| Compound | Symmetry | Theory | Bulk modulus B [GPa] | lab value |
|---|---|---|---|---|
| cubic EuF2 | - | AM05 | 70 | bulk modulus 64.4 GPa (fluorite, single crystal, 300 K, adiabatic, from single-crystal constants, ultrasonic pulse) |
| calcite (CaCO3) | - | HSE06, Reuss's bound, as under hydrostatic pressure | 75 | bulk modulus 69 GPa (calcite, 298 K) |
| antifluorite Be2B | - | DFT (LDA) | 157 | bulk modulus 152 GPa (ceramic, contains BeO and BeB2 impurities, some porosity) |
| Mn3Sn intermetallic | P6_3/mmc, no. 194 | optB88-vdW | 114 | bulk modulus 64.5 GPa (hexagonal kagome, antiferromagnetic, single crystal, 300 K, resonant ultrasound spectroscopy) |
| KCN | Pmmn | r2SCAN+rVV10 | 19 | KCN (cubic, Fm-3m): bulk modulus 14.3 GPa (single crystal, 298 K, derived from single-crystal elastic constants) |
| Mo | Im-3m, no. 229 | RPBE | 251 | bulk modulus 271 GPa |
| CrOCl | Pmmn, no. 59 | HSE06+D3 | 50 | bulk modulus 29 GPa (orthorhombic FeOCl-type layered ambient phase, single crystal, single-crystal x-ray diffraction in diamond anvil cell) |
| B1 BaO | - | vdW-DF2 | 67 | bulk modulus 72 GPa (powder) |
| szomolnokite (FeSO4·H2O) | C2/c, no. 15 | BEEF-vdW | 45 | bulk modulus 45.2 GPa (high-pressure XRD) |
| half-Heusler GdPdBi | - | B3LYP | 74 | - |
| lithium hydride LiH | Fm-3m, no. 225 | revPBE+D3 | 43 | bulk modulus 31.3 GPa (single crystal, 298 K, natural Li isotopes, adiabatic) |
| AlTi4N3 | P63/mmc | r2SCANh | 221 | bulk modulus 185 GPa (sound velocities) |
| hexagonal La2O3 | - | vdW-DF3-opt2, Reuss's bound, as under hydrostatic pressure | 115 | bulk modulus 113 GPa (powder, high-pressure equation of state) |
| Tl | P6_3/mmc, no. 194 | DFT-HSE06 | 31 | bulk modulus 35.9 GPa (hcp) |
| zinc-blende ZnS | F-43m, no. 216 | vdW-DF2 | 59 | bulk modulus 77 GPa (zincblende, low-temperature limit) |
| L12 ScAl3 | - | B3LYP | 84 | bulk modulus 91.5 GPa (L12 ordered cubic, 298 K) |